Computed values

Formula	Symmetry	System	Theory	Remark	Result	experimental value
Ge4SSeTe2	Cm	-	MACE-MPA-0 (machine-learned potential)	doubtful: it includes the strain energy of another functional's geometry	energy relative to the Pm order with 33% unlike pairs 0.499 meV/atom	-
Pd3TeO6	R3, No. 146	-	PBEsol	doubtful: the cell is unstable against strain in DFT	elastic constant C11 194.4 GPa; elastic constant C12 174.9 GPa; elastic constant C13 147.0 GPa; elastic constant C33 154.6 GPa; elastic constant C44 -19.03 GPa	-
PbSiCl6	C2, No. 5	-2.4% uniaxial strain along [100]	PBE+D3(BJ)	-	hole mass (harmonic mean over directions) 2.442 m_e; energy relative to the unstrained cell 0.935 meV/atom; uniaxial stress, positive in tension -0.394 GPa	-
KNi2PBr	I4mm	-	PBE	-	lowest optical phonon at the zone centre (negative if imaginary) -36.07 cm⁻¹	-
ScInN2	P4/mmm	-3% uniaxial strain along [110], other dimensions held	SevenNet-l3i5+D3(BJ) (machine-learned potential)	-	lowest optical phonon at the zone centre (negative if imaginary) 147.0 cm⁻¹	-
Sn2S3Se	P3m1	-	vdW-DF-cx	doubtful: it includes the strain energy of another functional's geometry	energy of formation -0.59 eV/atom	-
La2Co3	Cmce, No. 64	+2% biaxial strain in the (001) plane, other dimensions held	PBEsol	doubtful	energy relative to the unstrained cell 8.021 meV/atom	-
BiSbTe3	Immm, No. 71	-	MS2	-	density of states within about 0.2 eV of the Fermi level 0.652 states/eV per atom	-
ordered ZnS0.5Se0.5	P3m1, No. 156	-1% biaxial strain in the (0001) plane	PBE	-	lattice constant a 3.903 Å; lattice constant c 6.512 Å; density 4.673 g/cm³; mean distance to the nearest neighbour 2.380 Å; shortest distance from Zn to its first shell of neighbours 2.354 Å; longest distance from Zn to its first shell of neighbours 2.481 Å	-
CoBi	P6_3/mmc, No. 194	-	r2SCAN	-	energy of formation 0.35 eV/atom	-
ordered Cd0.5Hg0.5Se	P-4m2, No. 115	-4.5% biaxial strain in the (001) plane	PET-OMat-S (machine-learned potential)	without LO-TO splitting	top optical phonon 170 cm-1	-
ordered CsSnCl1.5Br1.5	P4mm, No. 99	-0.8% biaxial strain in the (110) plane	LDA	-	hole mass (harmonic mean over directions) 0.121 m_e	-
rock-salt NaCl	Fm-3m	-	r2SCAN	-	mean electron mass 0.41 m_e	-
rock-salt tin telluride	Fm-3m, No. 225	-	PET-OMAD-S (machine-learned potential)	-	shear modulus (Hill average) 21.67 GPa; Young's modulus (Hill average) 55.76 GPa; elastic constant C11 123.2 GPa; elastic constant C12 3.70 GPa; elastic constant C44 9.21 GPa; Poisson's ratio (Hill average) 0.286	shear modulus 19.7 GPa (ultrasonic pulse echo), Young's modulus 51.2 GPa (ultrasonic pulse echo), C11 109.3 GPa (298 K), C12 7.5 GPa (298 K), C44 9.69 GPa (298 K), Poisson's ratio 0.3 (ultrasonic pulse echo)
ScAl3O6	R3, No. 146	-	PBE	doubtful	hole mass (harmonic mean over directions) 1.044 m_e	-
rock-salt scandium nitride	-	-	WC	-	bulk modulus 214 GPa	bulk modulus 221 GPa (powder, synchrotron XRD in a diamond anvil cell to 53.9 GPa)
ZnHfO3	R3c, No. 161	-	HSE06@PBE	-	calculated band gap 5.44 eV	-
BaSrTi2O6	P4/mmm	-2.4% uniaxial strain along [100]	r2SCAN	-	energy relative to the unstrained cell 6.998 meV/atom; uniaxial stress, positive in tension -7.653 GPa	-
rock-salt ScBi	Fm-3m	-	PBEsol	-	lattice constant a 5.941 Å; density 8.044 g/cm³; mean distance to the nearest neighbour 2.970 Å	a = 5.954 Å (NaCl type, X-ray diffraction)
Ti2CuAl3	Cm, No. 8	+1.5% biaxial strain in the (010) plane, other dimensions held	PBE	-	density of states within about 0.2 eV of the Fermi level 0.772 states/eV per atom	-
Ti2HgC2	P4mm, No. 99	on the lattice of Ti2HgN2	PBE	doubtful	density of states within about 0.2 eV of the Fermi level 0.177 states/eV per atom	-
rock-salt LaSb	Fm-3m	-2% biaxial strain in the (001) plane	vdW-DF2	-	density of states within about 0.2 eV of the Fermi level 0.108 states/eV per atom; energy relative to the unstrained cell 10.99 meV/atom; mean in-plane stress, positive in tension -2.466 GPa	-
ZrNbN2	P-6m2, No. 187	-	PBE	doubtful: it includes the strain energy of another functional's geometry	energy of formation -1.42 eV/atom	-
iron monoboride (FeB)	Pnma, No. 62	+2% biaxial strain in the (010) plane	vdW-DF-cx	-	net moment 0.58 μB/atom	unstrained FeB (FeB type, Pnma): saturation moment per atom 0.56 μB (bulk magnetic measurements)
BAlNAs	Pmc2_1, No. 26	-	PBEsol	-	volume 12.4 Å³/atom	-
CaMgCl4	C2/m, No. 12	+1% uniaxial strain along [010]	PET-OMAD-S+D3(BJ) (machine-learned potential)	without LO-TO splitting	top optical phonon 322 cm-1	-
ordered Hf0.5Ti0.5O2	Pmn2_1, No. 31	-3.6% biaxial strain in the (010) plane, other dimensions held	MACE-MPA-0 (machine-learned potential)	-	energy relative to the unstrained cell 27.45 meV/atom; mean in-plane stress, positive in tension -5.003 GPa	-
MgSnTe2	P4/mmm, No. 123	-	MACE-MPA-0 (machine-learned potential)	-	energy of formation -0.54 eV/atom	-
ordered In0.5Al0.5N	R3m, No. 160	-	mBJ	-	mean electron mass 0.22 m_e	-
TiCo2Ni	P4/mmm, No. 123	-	PBEsol	-	net moment 0.41 μB/atom	-
LiMnAu2	Fm-3m, No. 225	at 2 GPa	PBE	-	net moment 1.04 μB/atom	-
yttrium niobate (YNbO4)	I-4m2, No. 119	-1% uniaxial strain along [110]	MACE-MPA-0 (machine-learned potential)	-	energy relative to the unstrained cell 0.430 meV/atom; uniaxial stress, positive in tension -0.892 GPa	-